Calculated properties

MACE-MPA-0 (machine-learned potential) run on Zn2Sc3InO8 (R-3m) finished: atomic volume = 12.5 Å^3/atom
PBEsol+D3(BJ) run on AgSbF₆ (R-3), 6 GPa finished: atomic volume = 12.5 Å^3/atom [lab value: AgSbF6 (Ia-3) at ambient pressure: volume 14.93 Å³/atom (diffraction)]
r2SCAN+D3(BJ)-ATM run on In3Al2Sb2As3 (R3m), +1% uniaxial strain along [1-100] finished: atomic volume = 28.6 Å^3/atom
MS1 run on T′-La₂CuO₄ (I4/mmm) finished: atomic volume = 14.4 Å^3/atom [lab value: La2CuO4 (Cmce): volume 13.63 Å³/atom (diffraction)]
DFT-PBEsol run on TaTi2W3 (P4/mmm) finished: atomic volume = 15.9 Å^3/atom
rMS-RPBEl run on Pd₂AgZn (P4/mmm) finished: atomic volume = 15.0 Å^3/atom
DFT-HSE06 run on Sc₄Hf₂AlInC₂ (I4/mmm) finished: atomic volume = 18.1 Å^3/atom
DFT (LDA) run on K₆O₂S (P-31m), 1.5 GPa finished: atomic volume = 26.2 Å^3/atom
r2SCAN+D3(BJ)-ATM run on Rb₂KTcO₄ (I-4) finished: atomic volume = 19.7 Å^3/atom
DFT (LDA) run on MgCd₂S₂Se (Imm2), 1 GPa finished: atomic volume = 24.0 Å^3/atom
DFT-r2SCAN run on In₄PNSb₂ (R3m) finished: atomic volume = 27.4 Å^3/atom
DFT-PBEsol run on RbTlO₂ (R3m) finished: atomic volume = 16.7 Å^3/atom
PET-OMat-S (machine-learned potential) run on MgCd₂Zn₂S₅ (Imm2), (001) in-plane biaxial strain of +0.5% finished: atomic volume = 23.1 Å^3/atom
DFT-PBEsol run on Cs₂CaH₂F₂ (I4/mmm), 2 GPa finished: atomic volume = 20.5 Å^3/atom
DFT-r2SCAN run on HfGe (Fm-3m) finished: atomic volume = 19.8 Å^3/atom
DFT-PBEsol run on FeVO₄ (F222) finished: atomic volume = 10.6 Å^3/atom [lab value: FeVO4 (Cmcm): volume 11.86 Å³/atom (diffraction)]
DFT (LDA) run on Cs₂SeI₄ (I4/mmm), (001) in-plane biaxial strain of +1.5% finished: atomic volume = 46.2 Å^3/atom
HSE06+D3 run on antimonselite (Sb₂Se₃), +1% strain applied along the [001] axis finished: atomic volume = 27.7 Å^3/atom [lab value: unstrained Sb2Se3 (Pnma): volume 27.09 Å³/atom (diffraction)]
BLYP run on TaCuGa₂ (P4/mmm) finished: atomic volume = 15.8 Å^3/atom
DFT-HSE06 run on CaPtPb₂O₆ (Cmmm), +4.5% strain applied along the [100] axis finished: atomic volume = 14.1 Å^3/atom
rVV10 run on MgHg₂ZnSe₄ (R3m), +1.6% strain applied along the [0001] axis finished: atomic volume = 28.4 Å^3/atom
HISS run on KGaGeSeS₃ (P1) finished: atomic volume = 26.8 Å^3/atom
rigid-ion Morse (force field) run on SrZn₂O₃ (Immm), (001) in-plane biaxial strain of -3% finished: atomic volume = 11.6 Å^3/atom
N12 run on MgZn₂O₃ (Immm) finished: atomic volume = 9.4 Å^3/atom